Simulation summary

Within DFT-PBEsol, orthorhombic Ba₃O₉Ti₂Zr in Amm2, No. 38 (+1% biaxial strain in the (001) plane) is found to have a calculated energy gap of 2.08 eV.
Within DFT-PBEsol, trigonal AlCu₂GaO₄ in P3̄m1, No. 164 (remark: doubtful) is found to have a hole conductivity effective mass (directional harmonic mean) of 4.110 m0.
bcc vanadium metal (at 7.5 GPa) was studied in DFT-PBE, where its atomic volume equals 13.0 Å³/atom. As measured, V (Im-3m) at ambient pressure has a volume of 13.94 Å³/atom (diffraction).
trigonal C₃Nb₃SiV in P3m1, No. 156 was studied in DFT-r2SCAN, where its atomic volume equals 12.0 Å³/atom.
Within rev-vdW-DF2, orthorhombic Mo₃Te₈W in Pmm2, No. 25 (remark: doubtful) is found to have a CBM effective mass of 0.47 m0.
beta-carborundum (-1% biaxial strain in the (001) plane) was studied in GFN1-xTB (tight binding), where its strain energy per atom equals 2.493 meV/atom and its mean in-plane normal stress in the tension-positive convention equals -3.573 GPa.
Within DFT-PBEsol, rhombohedral Ga₂InN₅Sc₂ in R3̄m, No. 166 (on the lattice of Sc2InAl2N5) is found to have a mean nearest-neighbor separation of 2.163 angstrom and an average distance from the Ga site to its 6 nearest neighbors of 2.138 angstrom.
Within HSE06@PBE, β-TaNO in P21/c (+1.5% uniaxial strain along [100]) is found to have a calculated energy gap of 3.38 eV. Experiment gives unstrained TaNO (P21/c) a band gap of 2.5 eV (approximate value).
Within PBE+SOC, rock-salt barium monosulfide in Fm3̄m, No. 225 is found to have a bulk modulus K of 43 GPa. Measurements on it find a bulk modulus of 39.42 GPa (powder).
rhombohedral LiNb₂O₆Rb in R32, No. 155 was studied in DFT-PBEsol, where its CBM effective mass equals 0.46 m0.
Within DFT-PBEsol, monoclinic CdMg₂S₃SeZn in Cm, No. 8 (-1.2% biaxial strain in the (001) plane) is found to have a CBM effective mass of 0.19 m0.
orthorhombic InLiNiZr₂ in Cmmm, No. 65 (-1% biaxial strain in the (001) plane) was studied in DFT-PBE, where its atomic volume equals 18.3 Å³/atom.